First-principles data

Zr (space group Fm-3m) was studied in DFT (PBEsol), where its V/N equals 22.2 Å3/atom. Experimentally, Zr (Im-3m) has a volume of 23.72 Å³/atom (diffraction).

Within r2SCAN meta-GGA, Au3Ag8 (space group C2/m, #12) is found to have a V/N of 17.3 Å3/atom.

LaCoPdSb2 (space group P4/nmm) was studied in r2SCAN+rVV10, where its V/N equals 20.8 Å3/atom.

Within DFT (PBEsol), AuBS2 (space group P21) is found to have a V/N of 17.4 Å3/atom.

Sr2AuIn3 (space group Cm, #8) was studied in r2SCAN meta-GGA, where its V/N equals 28.1 Å3/atom.

Within PBEsol+D3(BJ), AuAlS2 (space group C2/m, #12) is found to have a V/N of 18.5 Å3/atom.

K2PbSnAs2 (space group P3m1, #156) was studied in HSE06 hybrid DFT, where its V/N equals 32.7 Å3/atom.

Mg2Hg4S2TeSe3 (space group P1) was studied in DFT (PBEsol), where its V/N equals 27.6 Å3/atom.

Within DFT (PBEsol), Mg4Zn2CoNiF16 (space group P-1, #2) is found to have a V/N of 11.2 Å3/atom.

Sc6TeSe (space group Amm2) was studied in HSE06 hybrid DFT, where its V/N equals 22.5 Å3/atom.

Within MACE-MPA-0 (machine-learned potential), Ta2WMn (space group P4/mmm) is found to have a V/N of 15.9 Å3/atom.

Ba2AuP (space group R-3m) was studied in HSE06 hybrid DFT, where its V/N equals 37.6 Å3/atom.

Cd2Zn2Se3Te (space group R3m) was studied in SevenNet-0 (machine-learned potential), where its V/N equals 28.2 Å3/atom.

MnFeCoNi (space group P3m1) was studied in MEAM (force field), where its V/N equals 11.5 Å3/atom.

Within EAM (force field), PtAu8 (space group I4/mmm, #139) is found to have a V/N of 16.8 Å3/atom.

Within SG4, Ce2Co3IrB4C2 (space group C222, #21) is found to have a V/N of 11.1 Å3/atom.